DFT results

crystal & symmetry & system & theory & remark & result & observed \\
\hline
MoHfCN & P4/mmm & - & revPBE & - & electronic DOS in a window of about ±0.2 eV centered on the Fermi energy 0.606 states/eV per atom; Fermi-surface average of v$_{F}$ 5.255 10⁵ m/s & - \\
tsumgallite (GaHO$_{2}$) & - & - & MACE-MPA-0 (machine-learned potential) & - & formation energy per atom -1.73 eV per atom & formation enthalpy = -705.1 kJ/mol (powder, from solubility measurements and heat-capacity entropy) \\
ordered Sn$_{0.125}$Si$_{0.875}$C & Cm, monoclinic & at a pressure of 9 GPa & r2SCAN meta-GGA & - & cell length a 21.01 Å; cell length b 3.095 Å; c-axis length 5.370 Å; theoretical density 4.048 g/cm3; mean NN distance 1.869 Å; minimum first-shell distance around Sn 2.038 Å & - \\
VSe2 & - & sheet, +0.8% biaxial strain in its plane & SevenNet-0 (machine-learned potential) & not the ground state & lowest zone-center optical phonon frequency (negative if imaginary) 115.5 cm^-1 & - \\
fcc palladium & - & at a pressure of 4.5 GPa & r2SCAN meta-GGA & - & calculated energy band gap 0.00 eV & Pd (Fm-3m) at ambient pressure: band gap = 0 eV (a metal, no gap) \\
β-tungsten monoboride & - & - & GGA-PBEsol & - & electronic DOS in a window of about ±0.2 eV centered on the Fermi energy 0.397 states/eV per atom; Fermi-surface average of v$_{F}$ 6.658 10⁵ m/s & - \\
PbSiGe$_{2}$ & P3m1, trigonal & under +3.6% shear between [11$\bar{2}$0] and [1$\bar{1}$00] & GGA-PBEsol & - & energy difference ΔE with respect to the unstrained lattice 3.050 meV atom⁻¹; shear component of the stress tensor 1.069 GPa; Fermi-surface average of v$_{F}$ 3.786 10⁵ m/s & - \\
CdZnAsCl & R3m, rhombohedral & - & PBE+D3(BJ) & - & lowest zone-center optical phonon frequency (negative if imaginary) -48.91 cm^-1 & - \\